DFT results

HgVF6 in P42/mcm; r2SCAN; net magnetic moment 0.12 μB per atom
VBr3 (vanadium(III) bromide), free-standing 2D crystal, +0.5% biaxial strain in its plane; PBE; net magnetic moment 0.50 μB per atom
triclinic Cu1 H12 N2 O6 Sn1 in P-1, +1.5% biaxial strain in the (100) plane; PBEsol+D3(BJ); net magnetic moment 0.05 μB per atom
tetragonal Co1 Cu1 Hf2 in P4/mmm, on the lattice of Ti2CoCu; PBE; net magnetic moment 0.00 μB per atom
orthorhombic Nb3 O8 V1 in Cmmm; r2SCAN (remark: not the ground state); net magnetic moment 0.33 μB per atom
tetragonal Ba1 Cu1 Fe1 O5 Y1 in P4mm, +1.5% uniaxial strain along [001]; LDA; net magnetic moment 0.45 μB per atom
Heusler Ni2MnSn; LDA; net magnetic moment 0.91 μB per atom [expt.: saturation moment per atom 1.01 μB (Heusler, 10 K)]
orthorhombic Cr1 Ge2 S3 in Immm, +2.4% uniaxial strain along [001]; r2SCAN+rVV10; net magnetic moment 0.67 μB per atom
Mn6PbGeC2 in P4/mmm; PBE; net magnetic moment 0.79 μB per atom
monoclinic Fe3 Ni2 Pd1 in C2/m; r2SCAN; net magnetic moment 1.71 μB per atom
cubic Al1 Mn3 Ni4 in Im-3m; r2SCAN; net magnetic moment 1.86 μB per atom
tetragonal Fe1 Ni1 in P4mm, -1.5% biaxial strain in the (001) plane; r2SCAN; net magnetic moment 1.75 μB per atom [expt.: unstrained Fe0.5Ni0.5 (alloy, Fm-3m): saturation moment per atom 1.69 μB (experimental value quoted from Swartzendruber et al.)]
orthorhombic Mn3 O6 V1 in Cmmm; PBE+U; net magnetic moment 1.40 μB per atom
rhombohedral Mn2 P2 S3 Se3 in R3, -0.5% biaxial strain in the (0001) plane; rev-vdW-DF2; net magnetic moment 0.00 μB per atom
tetragonal Gd2CuO4 (gadolinium cuprate) in I4/mmm, -1% uniaxial strain along [001]; PBE; net magnetic moment 2.00 μB per atom
orthorhombic Fe2 Ni1 Pt1 in Pmmm; r2SCAN; net magnetic moment 1.74 μB per atom